DFT results

With PET-OMat-S (machine-learned potential), we obtain for SnCo$_2$SeS$_2$ (#12) a mean atomic volume of 17.3 A^3/atom. With MS-PBEl, we obtain for ZnHg$_2$SSe$_2$ (#156) a mean atomic volume of 21.3 A^3/atom. Calculations on InAl5As3P3 (P3m1) (at 3 GPa) with r2SCAN meta-GGA yield a mean atomic volume of 21.7 A^3/atom. With r2SCAN meta-GGA, we obtain for Pd$_2$AgAuZn (#63) a mean atomic volume of 15.5 A^3/atom. Calculations on Ag$_2$SnBi (#156) with DFT (PBEsol) yield a mean atomic volume of 23.7 A^3/atom. Calculations on HfZr2NbS8 (C222) with MS1 yield a mean atomic volume of 23.2 A^3/atom. With r²SCAN+SOC, we obtain for Ba2MgUO6 (Fm-3m) a mean atomic volume of 14.7 A^3/atom. Calculations on Fe$_2$AsI (#160) (at p = 6 GPa) with rev-vdW-DF2 yield a mean atomic volume of 18.1 A^3/atom. When unstrained ZrSi2 (Cmcm) is measured, the volume is 16.79 Å³/atom (diffraction). With DFT (PBEsol), we obtain for C49 ZrSi$_2$ (+0.75% strain applied along the [100] axis) a mean atomic volume of 16.4 A^3/atom. With r2SCAN meta-GGA, we obtain for Pb$_3$Sn$_2$Se$_5$ (#139) a mean atomic volume of 28.6 A^3/atom. With r2SCAN meta-GGA, we obtain for In$_4$BPSb$_4$ (#160) a mean atomic volume of 30.6 A^3/atom. Calculations on Mo$_5$Cr (#12) (+1% strain applied along the [010] axis) with DFT (PBEsol) yield a mean atomic volume of 14.8 A^3/atom. Calculations on Tl$_4$CsH$_5$ (#166) with r2SCAN meta-GGA yield a mean atomic volume of 19.9 A^3/atom. In experiments on unstrained Mg3Nb6O11 (P-3m1), the volume is 11.80 Å³/atom (diffraction). With DFT (PBEsol), we obtain for Mg$_3$Nb$_6$O$_{11}$ (#164) (-2.25% (0001) biaxial strain) a mean atomic volume of 11.4 A^3/atom. Calculations on CaLaIrAu (Amm2) with DFT (PBEsol) yield a mean atomic volume of 23.7 A^3/atom. With MACE-MPA-0 (machine-learned potential), we obtain for TaCu (#63) (remark: doubtful: it relaxed to a cell whose proportions differ from the given one's by over 8%) a mean atomic volume of 15.1 A^3/atom.